{"compound": "ordered Hf0.5Zr0.5CoZn", "space_group": "Pm", "method": "DFT-r2SCAN", "mean atomic volume [Å^3/atom]": 15.0}
{"compound": "ordered Sn0.4375Ge0.5625", "space_group": "P3m1", "system": "neutral missing Ge atom (site 3 of 9), 48-atom cell", "method": "DFT (LDA)", "remark": "doubtful", "total spin moment per cell [Bohr magnetons]": 0.000}
{"compound": "LaLu2AlO6", "space_group": "Pmn21", "method": "mBEEF", "calculated E_g^dir [eV]": 4.471}
{"compound": "Ti6AlAs2", "space_group": "P31m", "method": "rev-vdW-DF2", "DOS within ~0.4 eV of E_F [states/eV per atom]": 0.650}
{"compound": "TaCoNiSi3", "space_group": "R3m", "system": "Au substituting for Co, 1 in 4", "method": "SG4", "remark": "doubtful: the average over energy may be far from the value at the Fermi level itself, and can even change the other way", "DOS within ~0.4 eV of E_F [states/eV per atom]": 0.364}
{"compound": "TiNb2Al2", "space_group": "P4/mbm", "method": "DFT-r2SCAN", "DOS within ~0.4 eV of E_F [states/eV per atom]": 0.724}
{"compound": "Ge3Sb2SeTe5", "space_group": "Cm", "system": "neutral Ge-on-Te antisite (site 1 of 5), 33-atom cell", "method": "r2SCAN+rVV10", "DOS within ~0.4 eV of E_F [states/eV per atom]": 0.325}
{"compound": "Ti5Ge3", "space_group": "Fmmm", "system": "neutral Ti vacancy (11-fold site), 32-atom cell, Ti-rich", "method": "DFT-HSE06", "remark": "doubtful: it includes the strain energy of another functional's geometry", "defect formation enthalpy ΔH_f [eV]": 2.61}
{"compound": "WO2Cl2", "space_group": "Cc", "system": "two-dimensional crystal, 2 layers", "method": "DFT-HSE06", "calculated electronic band gap [eV]": 3.29, "expt.": "bulk WO2Cl2 (Cc): band gap = 2.8 eV (UV-vis diffuse reflectance)"}
{"compound": "MnNi2Cu", "space_group": "I4/mmm", "method": "HSEsol", "net magnetization [μB per atom]": 1.22}
{"compound": "chalcopyrite AgGaSe2", "system": "In substitutional on Ga, 1 in 8", "method": "DFT-HSE06", "calculated largest gap near E_F [eV]": 1.328, "calculated E_gap (HOMO-LUMO) [eV]": 1.328, "expt.": "undoped AgGaSe2 (chalcopyrite, I-42d): band gap = 1.8 eV (298 K, direct)"}
{"compound": "TaMoWReSe8", "space_group": "Pmm2", "method": "r2SCAN+D3(BJ)", "density [g/cm3]": 8.612, "mean nearest-neighbour (NN) spacing [Å]": 2.525, "a [Å]": 3.361, "unit-cell parameter b [Å]": 12.69, "cell length c [Å]": 5.783, "average bond length from Mo to its 6 closest atoms [Å]": 2.536}
{"compound": "MgAcReO6", "space_group": "P312", "system": "(11-20) surface, 10.5 Å film", "method": "DFT-PBEsol", "EA [eV]": 5.40}
{"compound": "Ru2Co5Cu5", "space_group": "P3m1", "system": "Au substituting for Co (site 5 of 5), 6.67% Au", "method": "r2SCAN+rVV10", "DOS within ~0.4 eV of E_F [states/eV per atom]": 0.677, "spin polarisation near the Fermi level [%]": -17.82, "total spin moment per cell [Bohr magnetons]": 26.44, "maximum site-projected spin moment [Bohr magnetons]": 1.956}
{"compound": "NpH3", "space_group": "P-3m1", "method": "optPBE-vdW", "DOS within ~0.4 eV of E_F [states/eV per atom]": 0.884, "maximum site-projected spin moment [Bohr magnetons]": 3.505}
{"compound": "V3Cr2W3", "space_group": "Fmmm", "method": "DFT-PBEsol", "mean atomic volume [Å^3/atom]": 13.6}
{"compound": "MgTi2Pd9", "space_group": "P4/mmm", "system": "neutral missing Ti atom, 48-atom cell", "method": "DFT-r2SCAN", "mean radial displacement of the defect's first coordination shell (positive outward) [Å]": 0.010, "displacement d_max of the most displaced host atom [Å]": 0.078}
{"compound": "ordered In0.75Al0.25As", "space_group": "Cm", "system": "neutral missing In atom (site 2 of 6), 48-atom cell", "method": "DFT-HSE06", "remark": "doubtful", "total spin moment per cell [Bohr magnetons]": 1}
{"compound": "CuAlTe2", "space_group": "I-42d", "system": "Ga substitutional on Cu, 1 in 10", "method": "DFT-HSE06", "calculated largest gap near E_F [eV]": 1.382, "calculated E_gap (HOMO-LUMO) [eV]": 1.382, "expt.": "undoped CuAlTe2 (I-42d): band gap = 2.06 eV (approximate)"}
{"compound": "β-GaS", "system": "Te substitutional on S, 1 in 16", "method": "r2SCAN+D3(BJ)", "remark": "doubtful", "cell length c [Å]": 15.74, "volume change per atom [%]": 3.183}
{"compound": "Y2ScCu3", "space_group": "P4/mmm", "system": "(110) surface, 9.5 Å film", "method": "DFT-HSE06", "remark": "doubtful: it includes the strain energy of another functional's geometry", "surface energy γ [J m⁻²]": 1.17}
{"compound": "Ti4CoIr3", "space_group": "Cmmm", "method": "PET-OMat-S (machine-learned potential)", "mean atomic volume [Å^3/atom]": 14.7}
{"compound": "Hf2MnRh", "space_group": "P4/mmm", "system": "(110) surface, 6.7 Å film", "method": "DFT-PBEsol", "net magnetization [μB per atom]": 0.34}
{"compound": "Ba2NiB2O6", "space_group": "C2/m", "system": "(100) surface, 12.3 Å film", "method": "DFT-HSE06", "maximum site-projected spin moment [Bohr magnetons]": 1.776}
{"compound": "V6AuSi", "space_group": "Pm-3", "system": "neutral antisite Au on the vanadium sublattice, 32-atom cell", "method": "PBEsol+DMFT", "largest paramagnetic-state d-shell local moment at long times [Bohr magnetons]": 0.441, "largest equal-time local magnetic moment of any d shell [Bohr magnetons]": 1.945}
{"compound": "MnFe2Ni", "space_group": "P3m1", "system": "(11-20) surface, 3.7 Å film", "method": "DFT-PBEsol", "net magnetization [μB per atom]": 2.47}
{"compound": "Ta5Ru3", "space_group": "P4/mmm", "system": "(110) surface, 4.5 Å film", "method": "DFT-PBEsol", "remark": "doubtful", "DOS within ~0.2 eV of E_F [states/eV per atom]": 1.214}
{"compound": "γ-SrRh2As2", "system": "Sb substitutional on As, 1 in 10", "method": "WC", "DOS within ~0.4 eV of E_F [states/eV per atom]": 0.713}
{"compound": "InAl5P2BiAs3", "space_group": "P1", "method": "DFT-r2SCAN", "remark": "doubtful: it includes the strain energy of another functional's geometry", "ΔH_f [eV per atom]": -0.47}
{"compound": "SmPdZn", "space_group": "P-62m", "method": "BEEF-vdW", "ΔH_f [eV per atom]": -0.63}
{"compound": "InAu2Sb", "space_group": "P-6m2", "method": "DFT-PBEsol", "mean atomic volume [Å^3/atom]": 22.4}
{"compound": "anti-CdI2-type Ti2O", "system": "N substitutional on O, 1 in 9", "method": "DFT-r2SCAN", "substitution energy E_sub [eV]": 1.52}